Calculations on IrF₂I₂ [Cmmm] with r2SCAN+rVV10 yield a volume of 20 Å³/atom.
As measured, unstrained GaAs (F-43m) has a volume of 22.59 Å³/atom (diffraction). Calculations on SC16 GaAs [Pa-3] (+1.6% biaxial strain in the (001) plane) with r2SCAN+D3(BJ)-ATM yield a volume of 21 Å³/atom.
With HSE06, we obtain for Ba₂SbBr [R-3m] (remark: doubtful: two programs disagree under PBEsol) a volume of 43 Å³/atom.
With PBEsol, we obtain for ordered ZnTe₀.₅S₀.₂₅Se₀.₂₅ [Cm] a volume of 24 Å³/atom.
Calculations on KZnBi [P4/nmm] with PBEsol+D3(BJ) yield a volume of 28 Å³/atom.
With vdW-DF2, we obtain for ordered Ta₀.₅Nb₀.₅As [Imm2] ((001)-plane biaxial strain: -1.2%) a volume of 19 Å³/atom.
Calculations on PbHgSi₂P₄ [I-4] with PBEsol yield a volume of 22 Å³/atom.
Calculations on ZrFe₂Sb [P6₃/mmc] with HSE06 (remark: not the ground state) yield a volume of 17 Å³/atom.
Measurements on URe2 (P63/mmc) find a volume of 18.24 Å³/atom (diffraction). Calculations on C14 Laves phase URe₂ with PBEsol yield a volume of 18 Å³/atom.
With PBEsol, we obtain for Y₂Pt₅Si₂ [P4/mmm] a volume of 17 Å³/atom.
With PBEsol, we obtain for TiCu₅As [P4/mmm] a volume of 14 Å³/atom.
Calculations on Si2H6O2S [Cmcm] with r2SCAN+D3(BJ) (remark: doubtful: two programs disagree under rVV10) yield a volume of 13 Å³/atom.
With r2SCAN, we obtain for Pd₃InSn₂ [P6₃/mmc] a volume of 21 Å³/atom.
Calculations on Ti₂WAl₂ [P4/mbm] with HSE12s yield a volume of 16 Å³/atom.
Calculations on Ta₈Ni₃Pt [P422] with r2SCAN yield a volume of 16 Å³/atom.
Calculations on Rb2ZnCdAs2 [P-4m2] with SCAN yield a volume of 28 Å³/atom.
When S (Fddd) at ambient pressure is measured, the volume is 25.32 Å³/atom (diffraction). Calculations on sulphur (S) [C2/m] (pressurized to 8 GPa) with r2SCAN+D3(BJ) yield a volume of 18 Å³/atom.
With r2SCAN, we obtain for ordered CuGa₀.₅Al₀.₅Se₂ [Aem2] ((001)-plane biaxial strain: +3.6%) a volume of 22 Å³/atom.
With r2SCAN+SOC, we obtain for TcPt₃O₆ [Cmmm] ((010)-plane biaxial strain: +3%) a volume of 12 Å³/atom.
Experiment gives ZrGeTe4 (Cmc21) at ambient pressure a volume of 29.04 Å³/atom (150 K, diffraction). With rev-vdW-DF2, we obtain for ZrGeTe₄ [Cmc2₁] (pressurized to 1.5 GPa) a volume of 28 Å³/atom.
Calculations on V4AuAlGe2 [P-6m2] with r2SCAN yield a volume of 15 Å³/atom.
Calculations on ordered Ga₀.₇₅Al₀.₂₅P₀.₅As₀.₅ [Fmm2] ((100)-plane biaxial strain: +0.5%) with PBEsol+D3 yield a volume of 22 Å³/atom.
When Y2Cu2O5 (Pna21) is measured, the volume is 13.05 Å³/atom (diffraction). With PBEsol, we obtain for Y2Cu2O5 [P42/m] a volume of 12 Å³/atom.
With PBEsol, we obtain for ordered Hf₀.₇₅Zr₀.₂₅Se₂ [Pmmm] (remark: doubtful: it relaxed to a cell whose proportions differ from the given one's by over 8%) a volume of 22 Å³/atom.
In experiments on Cr3C2 (Pnma) at ambient pressure, the volume is 8.98 Å³/atom (diffraction). Calculations on trichromium dicarbide (Cr₃C₂) [Pnma] (pressurized to 1.5 GPa) with MACE-MPA-0 (machine-learned potential) yield a volume of 9 Å³/atom.
Calculations on Mg₄IrNiIn₂ [P-6m2] with HSE06 yield a volume of 19 Å³/atom.
Calculations on TiNbSi2As2 [P4mm] with HSE06 yield a volume of 16 Å³/atom.
Experiment gives PbCN2 (Pna21) a volume of 15.75 Å³/atom (diffraction). With r2SCAN, we obtain for PbCN2 [P63/mmc] a volume of 17 Å³/atom.
With r2SCAN, we obtain for Nb3W2 [C2/m] a volume of 17 Å³/atom.
Calculations on KLaHfTiO₆ [F-43m] with PBEsol yield a volume of 13 Å³/atom.
Calculations on AlB₂N₂P [P3m1] with r2SCAN-L yield a volume of 9 Å³/atom.
With rev-vdW-DF2, we obtain for B3N [Cmmm] a volume of 15 Å³/atom.